At the DFT (PBEsol) level, In2Al2AsSb3 in P-4m2 shows a computed minimum vertical band gap of 0.295 eV.
According to PBEsol+U, ZnPb<sub>3</sub>S<sub>4</sub> in C2/m, No. 12 has a computed minimum vertical band gap of 1.008 eV.
At the v2-sregTM level, Cd<sub>3</sub>BeSeTe<sub>3</sub> in R3m, No. 160 shows a computed minimum vertical band gap of 0.821 eV.
According to DFT (r2SCAN), BaCaMgTe3 in Cmcm has a computed minimum vertical band gap of 2.028 eV.
At the DFT (PBEsol) level, MgSiO3 post-perovskite in Cmcm (+3.38% shear strain between [010] and [100]) shows a computed minimum vertical band gap of 4.953 eV. As measured, unstrained MgSiO3 (enstatite, Pbca) has a band gap of 8.8 eV (300 K, normal-incidence specular reflectance).
According to PBE0, ZrSe2 in R-3m has a computed minimum vertical band gap of 2.460 eV. In the lab, ZrSe2 (P-3m1) shows a smallest direct gap of 1.61 eV.
According to hybrid DFT (HSE06), Sr2HgP2 in I4/mmm has a computed minimum vertical band gap of 1.749 eV.
At the hybrid DFT (HSE06) level, triclinic CaGe<sub>2</sub>O<sub>5</sub> shows a computed minimum vertical band gap of 4.639 eV.
According to DD-RSH-CAM, LiSrBi in P63/mmc has a computed minimum vertical band gap of 1.098 eV and a median energy of optical transitions of 2.985 eV.
At the evGW0@r2SCAN level, CuAl<sub>2</sub>AsSe<sub>2</sub> in I-4m2, No. 119 shows a computed minimum vertical band gap of 1.592 eV.
According to hybrid DFT (HSE06), Nb<sub>2</sub>O<sub>5</sub> in Fdd2, No. 43 has a computed minimum vertical band gap of 5.594 eV. Experimentally, Nb2O5 (orthorhombic, Pbam) has a band gap of 3.5 eV.
At the RS-DDH level, AlP in P4<sub>2</sub>/mnm, No. 136 (+1.5% biaxial strain in the (100) plane) shows a computed minimum vertical band gap of 2.436 eV. Experimentally, unstrained AlP (F-43m) has a smallest direct gap of 3.6 eV (298 K).
At the BEEF-vdW level, K2NiF4-type Ca<sub>2</sub>SiO<sub>4</sub> (+2% biaxial strain in the (100) plane, other dimensions held) shows a computed minimum vertical band gap of 5.015 eV.
According to DFT (PBEsol), TeO<sub>3</sub> in R-3c, No. 167 (-3% biaxial strain in the (11-20) plane) has a computed minimum vertical band gap of 1.748 eV.
At the DSH level, SrCu2SiSe2Te2 in C2 (on the lattice of BaCu2SiSe2Te2) shows a computed minimum vertical band gap of 2.674 eV.
At the DFT-LDA level, Rb<sub>2</sub>AgRhH<sub>6</sub> in P-3m1, No. 164 shows a computed minimum vertical band gap of 2.046 eV.